DFT results

- V3Cr (space group P4/mmm): PET-OMat-S (machine-learned potential) volume 12.9 Å³/atom
- Y2FeC2 (space group C2/m): r²SCAN volume 15.9 Å³/atom
- vacancy-ordered double perovskite Rb2PdBr6 (space group Fm-3m): GGA-PBEsol volume 30.5 Å³/atom [experimental value: volume 27.94 Å³/atom (diffraction)]
- matlockite-type CeOCl: GGA-PBEsol volume 18.0 Å³/atom [experimental value: volume 19.08 Å³/atom (diffraction)]